compound & symmetry & system & functional & remark & result & experiment \\
\hline
RhNiMg₃O₆ & R-3c & - & PBE+U & - & V/N 11.3 Å^3/atom & - \\
alpha-BeSO₄ & - & - & MACE-MPA-0 (machine-learned potential) & - & Voigt–Reuss–Hill shear modulus 31.97 GPa; Hill Young's modulus EH 71.03 GPa; elastic stiffness coefficient c11 79.30 GPa; elastic stiffness coefficient c12 -19.08 GPa; elastic stiffness coefficient c13 20.84 GPa; elastic stiffness coefficient c33 83.55 GPa & - \\
ScSi₂VO₈ & I-4m2 & - & DFT (LDA) & - & electron effective mass 2.18 m0 & - \\
MnZnSeS & P3m1 & biaxial ε∥ = +1.6%, (0001) plane & MACE-MPA-0 (machine-learned potential) & - & V/N 23.6 Å^3/atom & - \\
fluorite CdF₂ & Fm-3m & - & DFT-PBEsol & - & calculated density 6.428 g/cm3; average nearest-neighbor distance 2.328 angstrom; unit cell dimension a 5.376 angstrom; avg. NN distance at the Cd site (8 neighbors) 2.328 angstrom & density 6.34 g/cm³ (fluorite, single crystal, 297.65 K), a = 5.393 Å (300 K) \\
Fe₃SSe₂ & P6₃/mmc & - & DFT-PBE & doubtful & V/N 17.7 Å^3/atom & - \\
ordered Al₀.₂Sc₀.₈N & I4/m & - & DFT-PBEsol & without LO-TO splitting & highest optical phonon frequency at Γ 593 cm^-1 & - \\
Co2NiSi6 & P-3m1 & - & PET-OMat-S (machine-learned potential) & - & V/N 12.9 Å^3/atom & - \\
fluorite-type Al2Pt & Fm-3m & - & DFT-PBEsol & - & heat of formation -0.85 eV per atom & formation enthalpy -252 kJ/mol (quoted from the de Boer and Pretorius compilations) \\
CoFeC₂ & Pmc2₁ & - & DFT-PBE & - & heat of formation 0.54 eV per atom & - \\
wurtzite BeSe & P6₃mc & - & revPBE & - & heat of formation -0.71 eV per atom & - \\
SnAlPbLaO₆ & F-43m & - & DFT (LDA) & - & hole effective mass (harmonic mean over directions) 1.067 m0 & - \\
Ga₂La & P6/mmm & - & DFT-PBEsol & - & V/N 23.1 Å^3/atom & volume 23.72 Å³/atom (293 K, diffraction) \\
CoAuCuIn & F-43m & - & PET-OMat-S (machine-learned potential) & without LO-TO splitting & highest optical phonon frequency at Γ 183 cm^-1 & - \\
rhombohedral Al₄C₃ & - & biaxial ε∥ = +1.5%, (0001) plane & DFT (LDA) & doubtful & electron effective mass 0.34 m0 & - \\
AuAg2Sn & P-6m2 & - & DFT-PBE & doubtful: it includes the strain energy of another functional's geometry & heat of formation 0.15 eV per atom & - \\